DFT results

According to PBEsol, Cr3Co [#47] has an atomic volume of 11.0 Å3/atom.
At the r2SCAN level, ZrNbC [#189] shows an atomic volume of 14.2 Å3/atom.
At the PBEsol level, TiPdGe [#189] (+2.4% biaxial strain in the (0001) plane) shows an atomic volume of 15.4 Å3/atom. Experimentally, unstrained TiPdGe (P-62m) has a volume of 15.52 Å³/atom (293 K, diffraction).
At the r²SCAN+D3(BJ) level, InSb3Se2Te4 [#160] shows an atomic volume of 30.5 Å3/atom.
At the HSEsol level, FrPtH2 [#63] shows an atomic volume of 22.8 Å3/atom.
At the r2SCAN level, tungsten digermanide [#139] (+1% biaxial strain in the (001) plane) shows an atomic volume of 15.3 Å3/atom.
At the rSCAN level, AlB2N3 [#44] (at 8 GPa) shows an atomic volume of 7.0 Å3/atom.
At the r2SCAN level, Pt2Ni2CuRu3 [#69] (-1% biaxial strain in the (001) plane) shows an atomic volume of 13.0 Å3/atom.
According to r2SCAN, Ti2TaB6 [#191] has an atomic volume of 8.7 Å3/atom.
According to PBEsol, AlB2P2As [#119] (-1.5% biaxial strain in the (100) plane) has an atomic volume of 14.6 Å3/atom.
According to r2SCAN, Ti3MoSi2 [Fmm2] (+1% uniaxial strain along [010]) has an atomic volume of 15.1 Å3/atom.
According to BEEF-vdW, Zr4GaSi [#97] has an atomic volume of 20.0 Å3/atom.
At the r2SCAN level, Sr2Pd [#140] shows an atomic volume of 33.6 Å3/atom.
At the AM05 level, Ba2Al7Ge [#115] shows an atomic volume of 22.9 Å3/atom.
According to PBEsol, ordered Mg0.5Cd0.25Zn0.25Se0.75S0.25 [#38] has an atomic volume of 24.8 Å3/atom.
At the r²SCAN+rVV10 level, ZrTaNbRu3 [#99] shows an atomic volume of 16.2 Å3/atom.
At the PET-OMAD-S+D3(BJ) (machine-learned potential) level, germanium carbide [#136] shows an atomic volume of 12.3 Å3/atom.
At the r2SCAN level, Mg2SiGePSb3 [P1] shows an atomic volume of 28.1 Å3/atom.
According to r2SCAN, SnSi5 [#44] (-1.5% uniaxial strain along [001]) has an atomic volume of 22.0 Å3/atom.
At the MS1 level, LaCoIn5 [#123] shows an atomic volume of 23.2 Å3/atom.
At the r2SCAN level, CuScTe2 [#122] shows an atomic volume of 30.4 Å3/atom.
According to PBEsol, CdBiP [#5] has an atomic volume of 26.8 Å3/atom.
At the PBEsol level, K2HfBrI5 [#107] shows an atomic volume of 39.5 Å3/atom.
At the r2SCAN level, MgRhZn [#38] (+3% biaxial strain in the (100) plane) shows an atomic volume of 15.1 Å3/atom.